Computed values

- TiTaCu$_{2}$ (Fm-3m): PBE average volume per atom 14.9 Å³ per atom
- WGe2SiO8 (Immm), +2.4% biaxial strain in the (001) plane, other dimensions held: LDA density of states within about 0.4 eV of the Fermi energy 0.217 states/eV per atom, strain energy per atom 19.51 meV atom⁻¹, half-trace of the in-plane stress tensor (compression negative) 12.74 GPa
- VSn2NbS8 (P2/m): LDA calculated band-gap energy 0.00 eV
- SrPbHf2O6 (I-42m): WC calculated minimum vertical band gap 3.412 eV
- BiSb$_{3}$SeTe$_{5}$ (R3m), +1.5% [001] uniaxial strain: PBE+D3(BJ) average volume per atom 31.3 Å³ per atom
- BaSr$_{2}$Hf$_{3}$O$_{9}$ (P-3m1), using the BaSr$_{2}$Ti$_{3}$O$_{9}$ cell parameters: mBJ effective mass of electrons 0.49 m_0
- HfGe$_{4}$SiN$_{8}$ (R3m): PBE enthalpy of formation -0.43 eV atom⁻¹
- NaScNb$_{2}$O$_{6}$ (P4/mmm): PBEsol density of states within about 0.2 eV of the Fermi energy 0.519 states/eV per atom
- KBr (Fm-3m), using the KCl cell parameters: PBE+SOC reciprocal of the direction-averaged inverse hole effective mass 1.052 m_0
- W3MoS7Te, sheet, +1.2% biaxial strain in its plane: HSE06@PBE (remark: doubtful) EA 3.53 eV
- Hf$_{2}$Ti$_{2}$CN$_{3}$ (Pmm2): PBE first-shell C bond distance (max.) 2.259 Å
- Hg5SeTe4 (R3m): LDA enthalpy of formation -0.11 eV atom⁻¹
- HfZr$_{2}$N$_{3}$ (P2/m), -0.75% equibiaxial strain in (001): r²SCAN average volume per atom 11.8 Å³ per atom
- hcp Ta: PET-MAD-S 1.6 (machine-learned potential) average volume per atom 18.5 Å³ per atom [lab value: Ta (P-421m): volume 18.44 Å³/atom (295 K, diffraction)]
- ordered Sn$_{0.5}$Si$_{0.5}$O$_{2}$ (R-3m): r²SCAN (remark: doubtful) reciprocal of the direction-averaged inverse hole effective mass 3.721 m_0
- hexagonal FeTe (P63/mmc): PW91 density of states within about 0.2 eV of the Fermi energy 1.018 states/eV per atom, mean Fermi velocity ⟨v$_{F}$⟩ 2.920 10⁵ m/s, spin polarisation in the vicinity of the Fermi level -35.97 %, maximum spin magnetic moment on a single atom 2.231 μ_B [lab value: FeTe (P4/nmm): ordered moment 2 μB (for Fe)]
- TiNbB$_{2}$ (P4/mmm): PBE ⟨ρλ⟩ (orientational average) 9.254 10⁻¹⁶ Ω m², ρλ figure of merit for basal-plane transport 9.307 10⁻¹⁶ Ω m², c-axis resistivity–mean free path product 9.149 10⁻¹⁶ Ω m², polycrystalline Poisson's ratio ν (Hill average) 0.248, longitudinal wave velocity of the polycrystalline aggregate 8.098 km s⁻¹, v$_{t}$ (polycrystal) 4.688 km s⁻¹
- CdCuW$_{2}$O$_{8}$ (P2): r²SCAN (remark: doubtful) density of states within about 0.4 eV of the Fermi energy 0.320 states/eV per atom
- ZrTiN2O (Cm): PBEsol lattice parameter along the a axis 13.12 Å, lattice parameter b 3.178 Å, unit-cell parameter c 7.979 Å, volumetric mass density 5.614 g cm⁻³, mean nearest-neighbor separation 2.031 Å, lattice parameter β (conventional cell) 102.3 °
- Ba2YCo4O8 (Cmmm): MACE-MPA-0 (machine-learned potential) average volume per atom 14.3 Å³ per atom
- TiGeSi$_{2}$O$_{8}$ (P3m1), at 20 GPa: LDA reciprocal of the direction-averaged inverse hole effective mass 1.642 m_0
- Pt$_{3}$Zn$_{3}$SnSb (Pmm2), +1.5% equibiaxial strain in (100): PBE calculated band-gap energy 0.00 eV
- TiMoS4 (P-6m2), +1.5% shear strain between [11-20] and [1-100]: PBE+D3(BJ) (remark: doubtful) density of states within about 0.2 eV of the Fermi energy 0.194 states/eV per atom
- TiGe$_{2}$ (Immm), using the TiSi$_{2}$ cell parameters: PBE calculated band-gap energy 0.00 eV [lab value: unstrained TiGe2 (Fddd): band gap 0 eV (metallic, no gap)]
- wurtzite CuCl, -1.5% equibiaxial strain in (0001): PET-OMat-S (machine-learned potential) (remark: without LO-TO splitting) highest Γ-point phonon frequency 262 cm^-1 [lab value: unstrained CuCl (F-43m): highest zone-centre phonon 173 cm⁻¹ (single crystal, 80 K, Raman)]
- trigonal Se (P3121): HSE06@PBE calculated minimum vertical band gap 1.895 eV [lab value: smallest direct gap 1.95 eV (at an unstated temperature)]
- TiSe$_{2}$, two-dimensional (2D) nanosheet, using the TaSe$_{2}$ cell parameters: LDA density of states within about 0.2 eV of the Fermi energy 0.328 states/eV per atom
- MnFe$_{3}$ (C2/m): RPBE calculated band-gap energy 0.00 eV
- InGaSe2 (P63mc), -1.5% biaxial strain in the (0001) plane: r2SCAN+rVV10 frequency of the lowest Γ-point optical mode (negative values denote imaginary frequencies) 18.67 cm^-1
- InAgO (Cmme): PBEsol enthalpy of formation -0.32 eV atom⁻¹
- Li2Co3NbO8 (P63mc), +2.4% uniaxial strain along [11-20]: PBE average strain perpendicular to the loading direction -0.726 %
- HfWTi$_{2}$O$_{8}$ (P-4m2), +3% equibiaxial strain in (110): CHGNet 0.3.0 (machine-learned potential) average volume per atom 13.1 Å³ per atom